1. NaLiCa2Lu2Si2O8F4 (space group Fdd2): an estimate of Ce³⁺'s light (PBEsol ΔSCF and a learned potential's force constants) predicted Stokes shift ΔS of the Ce³⁺ activator 0.31 eV, estimated PL linewidth of each Ce(III) doublet component at room temperature 227 meV
2. Li6Ca2Ir6As7 (space group P-6): r2SCAN+rVV10 modulus of rigidity (G) 52 GPa, Young's modulus E 135 GPa
3. Bi2NiO6 (space group P42/mnm): r2SCAN+U bulk modulus 154 GPa
4. barium metaniobate (space group C2/m): DFT-HSE06 theoretical minimum direct band gap 5.13 eV [expt.: BaNb2O6 (C2221): band gap = 3.84 eV (powder, diffuse reflectance)]
5. NaY4GaS4(310) surface (space group I4/m): DFT-r2SCAN (remark: on (310), N next to Y, H to Ga and Y) r2SCAN NH3* dissociation barrier 0.73 eV, E_TS for NH3 dissociation in r2SCAN -0.26 eV
6. PtSnS4(01-13) surface (space group P-3m1): r2SCAN+rVV10 surface energy per unit area 0.7 J/m2
7. Ba2IrNbO6 (space group P63mc), K on Ba's site: r2SCAN, against HSE06's band edges depth of the deepest CTL from the closest band edge 0.27 eV, dopant acceptor level above the VBM 0.27 eV
8. ScNi4As2(201) surface (space group P42/mnm), NSP calculation: DFT-r2SCAN surface energy per unit area 1.6 J/m2
9. barium metatantalate (space group Cmcm): r2SCAN, of the electrons alone, at long wavelengths birefringence Δn 0.159, refractive index n 2.168
10. TiV4O12 (space group P213): r2SCAN+U modulus of rigidity (G) 32 GPa, Young's modulus E 82 GPa
11. Sc2HfC2I (space group P63/mmc): DFT-r2SCAN modulus of rigidity (G) 84 GPa, Young's modulus E 203 GPa
12. Cu4TiS4 (space group P-43m): DFT-HSE06 volume per atom 18 Å3/atom
13. potassium trichlorostannate (space group Pnma): r2SCAN+rVV10 bulk modulus 23 GPa
14. Sn5O8 (space group Pca21): r2SCAN+rVV10 modulus of rigidity (G) 48 GPa, Young's modulus E 115 GPa
15. ScPt6Zn(111) surface (space group P4/mmm): DFT-r2SCAN WF 4.6 eV
16. BaIrTe3 (space group Pnma), (101) surface: DFT-r2SCAN WF 4.4 eV
17. ordered Mg0.2Zn0.8S (space group Imm2): a learned potential, on a structure that the potential relaxed and DFT didn't mean atomic volume of the structure optimised with a machine-learned potential and not with DFT 19.36 Å3/atom, energy of formation ΔE_f from a machine-learned interatomic potential at the geometry optimized with that potential rather than DFT -1.134 eV atom⁻¹, MLIP energy above competing phases (MLIP-relaxed structure, no DFT relaxation) 37 meV/atom
18. magnesium tetraboride(100) surface (space group Pnma): DFT-r2SCAN surface energy per unit area 1.9 J/m2
19. Ba2Ca13Pt6In3 (space group C2/m): DFT-r2SCAN bulk modulus 38 GPa
20. LiAg2GaF6 (space group P21/c): DFT-r2SCAN theoretical density 5.81 g/cm³, signed distance to the hull of all other phases (positive above) -13 meV/atom, cohesive energy 3.85 eV atom⁻¹
21. RbGdTiO4 (space group P-421m): DFT-r2SCAN E_form -3.2 eV atom⁻¹
22. PtPbBi (space group F-43m): r2SCAN+rVV10 theoretical density 13.21 g/cm³, signed distance to the hull of all other phases (positive above) 72 meV/atom, cohesive energy 4.10 eV atom⁻¹, DOS at the Fermi level 0.61 per eV per atom
23. AgCuReCl6 (space group P21), (001) surface, slab: large: the study of adsorption in HSE06 (starting from r2SCAN+rVV10's structures) E_ads of CO (HSE06) -0.49 eV
24. LaNb3O9 (space group Pnma): DFT-r2SCAN bulk modulus 179 GPa
25. Ca2LaYGa2O8 (space group Pmc21): DFT-r2SCAN volume per atom 15 Å3/atom
26. In3SeS2 (space group Cmcm): r2SCAN+rVV10 volume per atom 28 Å3/atom
27. RaLaY4O8 (space group Pmn21): DFT-r2SCAN volume per atom 15 Å3/atom
28. double perovskite lanthanum magnesium titanate: DFT-HSE06 E_form -3.4 eV atom⁻¹
29. Lu3Y3MoAs2 (space group P-62m): DFT-PBEsol magnetic moment 0.0 Bohr magnetons per atom
30. anhydrous zinc sulfate (space group Pna21): DFT-HSE06 magnetic moment 0.0 Bohr magnetons per atom
31. TbEr3Br6 (space group P2/m): r2SCAN+rVV10 theoretical density 5.61 g/cm³, signed distance to the hull of all other phases (positive above) 25 meV/atom
32. Ca2NdN2Cl (space group P-3m1): G0W0 from r2SCAN (remark: 4f levels left out) theoretical E_g (G0W0) 2.48 eV